Computed values

Compound  Symmetry  Case  Functional  Remark  E_f [eV atom⁻¹]  experimental value
Ta3Nb3W  #8  -  BEEF-vdW  doubtful: it includes the strain energy of another functional's geometry  -0.01  -
CaBi2F8  #139  -  DFT-PBEsol  -  -2.80  -
wolframite-type GaTaO4  -  -  DFT (LDA)  doubtful: it includes the strain energy of another functional's geometry  -2.79  -
YCo2P2  #129  -  DFT-r2SCAN  -  -1.01  -
Fe2Co2Al7  #12  -  DFT-HSE06  doubtful: it includes the strain energy of another functional's geometry  -0.28  -
Sc5Co4Cu  #123  -  DFT-r2SCAN  -  -0.26  -
SnP2O6F2  P-3  sheet, 1 layer  SevenNet-l3i5+D3(BJ) (machine-learned potential)  -  -2.20  -
VSCl  #12  atomically thin sheet, number of layers: 1  r2SCAN+D3(BJ)  -  -1.40  -
SrRhGe3  #107  -  DFT-HSE06  doubtful: it includes the strain energy of another functional's geometry  -0.63  -
Mg2Zn3Se5  #119  -  DFT-r2SCAN  -  -1.08  -
Y2ZrZn3  #164  -  AM05  doubtful: it includes the strain energy of another functional's geometry  -0.22  -
RbCuCl3  #139  -  r2SCAN+SOC  doubtful: it includes the strain energy of another functional's geometry  -1.38  -
SrNi2Ge2  #139  -  DFT-PBEsol  -  -0.55  -
Y3MnAl3SiGe  #174  -  WC  doubtful: it includes the strain energy of another functional's geometry  -0.67  -
V3Ru5  #55  -  MACE-MPA-0 (machine-learned potential)  -  -0.20  -
B2NP  #26  -  PBEsol+D3(BJ)  doubtful: it includes the strain energy of another functional's geometry  -0.48  -
TeP2O6F2  #147  atomically thin sheet, number of layers: 1  r2SCAN+D3(BJ)  -  -2.10  -
PtSSe  #6  atomically thin sheet, number of layers: 1  TM  doubtful: it includes the strain energy of another functional's geometry  -0.33  -
Ag2TlInS4  #82  -  DFT-HSE06  -  -0.38  -
LaPd2SbP  #129  -  PET-OMat-S (machine-learned potential)  -  -0.96  -
Ga4Al6P2Sb3As5  #5  -  DFT-PBEsol  doubtful: it relaxed to a cell whose proportions differ from the given one's by over 8%  -0.29  -
Sr2Ni2As2N  #12  -  DFT-HSE06  doubtful: it includes the strain energy of another functional's geometry  -0.61  -
Ba4AsSe2  #63  -  DFT-r2SCAN  -  -1.76  -
Sc4PSeS2  #74  -  SOGGA  doubtful: it includes the strain energy of another functional's geometry  -1.79  -
Zr2SnPt3Se6Te6  #8  -  rVV10  -  -0.50  -
NaHgF3  #161  -  MS0  doubtful: it includes the strain energy of another functional's geometry  -1.92  -
LaPdCuSn2  #11  -  AM05  doubtful: it includes the strain energy of another functional's geometry  -0.62  -
YbOBr  P4/nmm  -  r2SCAN+D4  -  -2.80  -
Ni3Sn  #139  -  DFT-HSE06  doubtful: it includes the strain energy of another functional's geometry  -0.16  Ni3Sn (P63/mmc): formation enthalpy -93.8 kJ/mol, or -0.243 eV per atom
Ca3Pt3NiPd2Ge6  #22  -  DFT-PBEsol  -  -0.73  -
Zn2TiSnO6  #146  -  RPA@r2SCAN  doubtful: it includes the strain energy of another functional's geometry  -2.20  -
Si13C  #44  -  DFT-PBEsol  -  0.09  -